Calculated properties

DFT-HSE06 predicts that V3Se4 [P63/m] has a calculated band-gap energy of 0.00 eV.
PBE0 gives CuAuB2S4 [P1, triclinic] a calculated band-gap energy of 2.63 eV.
BLYP predicts that TiNiSb [F-43m] has a calculated band-gap energy of 0.00 eV.
HISS gives TaRuCo2 [I4/mmm] a calculated band-gap energy of 0.00 eV.
HISS+SOC predicts that the (010) BaPt2GeBi surface [P21/m, monoclinic] (4.7 Å slab) has a calculated band-gap energy of 0.00 eV.
rev-vdW-DF2 gives SnPtSe4 [C2/m, monoclinic] a calculated band-gap energy of 0.00 eV.
BEEF-vdW gives CuCo6Pd [Amm2] a calculated band-gap energy of 0.00 eV.
Experimentally, CrCl3 (R-3) has an optical gap of 1.76 eV (single crystal, low-temperature absorbance). DFT-HSE06 gives rhombohedral CrCl3 [R-3] a calculated band-gap energy of 3.83 eV.
DFT-HSE06 predicts that ErMn2Si2 [I4/mmm, tetragonal] has a calculated band-gap energy of 0.00 eV.
DFT-HSE06 gives Ba2Cu3Se2O2 [I4/mmm, tetragonal] a calculated band-gap energy of 0.00 eV.
DFT-r2SCAN gives TaAu5 [P-62m, hexagonal] a calculated band-gap energy of 0.00 eV.
DFT-HSE06 gives MoOICl3 [P1] a calculated band-gap energy of 0.91 eV.
DFT-HSE06 gives BaGaSnH [P3m1, trigonal] a calculated band-gap energy of 0.86 eV.
HISS gives LiSnBr3 [R3c] a calculated band-gap energy of 3.73 eV.
sX-LDA gives the (11-20) ordered Mg0.5Cd0.5S0.75Te0.25 surface [P3m1, trigonal] (6.3 Å slab) a calculated band-gap energy of 2.38 eV.
r2SCAN+SOC predicts that the (100) MgHfBi surface [P4/nmm, tetragonal] (4.3 Å slab) has a calculated band-gap energy of 0.00 eV.
DFT-r2SCAN predicts that SrPdSi [P213] has a calculated band-gap energy of 0.00 eV.
DFT-r2SCAN gives Zr3Pd2Pt2As4 [Fmm2, orthorhombic] a calculated band-gap energy of 0.94 eV.
SOGGA gives SrRu2Ge2 [I4/mmm] a calculated band-gap energy of 0.00 eV.
r2SCAN+rVV10 predicts that the (100) surface of CaZn2GaAl [Imm2] (8.1 Å film) has a calculated band-gap energy of 0.00 eV.
DFT-HSE06 gives the (101) MoPt5Cu4 surface [P4/mmm, tetragonal] (5.4 Å slab) a calculated band-gap energy of 0.00 eV.
DFT-HSE06 gives MnVB6 [Cm, monoclinic] a calculated band-gap energy of 0.00 eV.
DFT-HSE06 gives the (110) surface of Pd8Si2P [C2/m] (3.9 Å film) a calculated band-gap energy of 0.00 eV.
DFT-HSE06 gives the (010) InBiS2 surface [C2/m, monoclinic] (7.4 Å slab) a calculated band-gap energy of 0.41 eV.